Computed values

| crystal | symmetry | system | functional | result | lab value |
|---|---|---|---|---|---|
| magnesium tin nitride (MgSnN2) | P3m1, no. 156 | keeping the MgGeN2 lattice | PET-OMat-S+D3(BJ) (machine-learned potential) | Voigt–Reuss–Hill shear modulus 47.74 GPa; E_VRH 134.0 GPa; second-order elastic constant C11 324.8 GPa; second-order elastic constant C12 212.2 GPa; second-order elastic constant C13 171.2 GPa; second-order elastic constant C33 325.9 GPa | - |
| HfSi3C2Ge2 | Amm2, no. 38 | - | GGA-PBEsol | density of electronic states g(E) within roughly 0.2 eV on either side of the Fermi level 0.221 states/eV per atom | - |
| ZrHf2N4 | R3m, no. 160 | - | GGA-PBEsol | bulk modulus 224 GPa | - |
| AgIn2 | R3m | - | GGA-PBEsol | density of electronic states g(E) within roughly 0.2 eV on either side of the Fermi level 0.387 states/eV per atom; mean Fermi velocity ⟨v_F⟩ 9.747 10⁵ m/s | - |
| TiIn3O6 | R3, no. 146 | - | vdW-DF-cx | density of electronic states g(E) within roughly 0.2 eV on either side of the Fermi level 0.309 states/eV per atom; maximum spin magnetic moment on a single atom 0.000 Bohr magnetons | - |
| ordered Zr0.5Ti0.5H2 | C2/m, no. 12 | -3% equibiaxial strain in (001) | GGA-PBE | cell length a 5.348 Å; b 3.277 Å; c lattice constant 5.796 Å; density ρ 4.877 g/cm3; average nearest-neighbor distance 1.944 Å; shortest Zr nearest-neighbour distance 2.023 Å | - |
| LaCrGe3 | P63/mmc, no. 194 | FM spin arrangement | GGA-PBE | atomic volume 19.3 Å³ per atom | LaCrGe3 (P63/mmc): volume = 19.20 Å³/atom (295 K, diffraction) |
| antifluorite beryllium carbide | - | under uniaxial strain of -1.5% in the [110] direction | HSE06@PBE | calculated minimum vertical band gap 4.836 eV | - |
| Al2Ni | Fm-3m, no. 225 | keeping the Al2Cu lattice | MACE-MPA-0 (machine-learned potential) | isotropic aggregate V_P 6.013 km/s; polycrystalline shear wave velocity 3.491 km/s; Debye temperature derived from elastic moduli 456.3 K | - |
| tricobalt tetroxide (Co3O4) | Fd-3m, no. 227 | +0.8% equibiaxial strain in (111) | PW91 | net spin moment 0.00 μ_B/atom | - |
| Ga5AlAs6 | P3m1, no. 156 | - | r2SCAN+rVV10 | average electron effective mass 0.08 m_0 | - |
| Co2FeTl | Fm-3m | - | SevenNet-l3i5 (machine-learned potential) | lowest optical phonon frequency at Γ (imaginary shown as negative) 127.3 cm^-1 | - |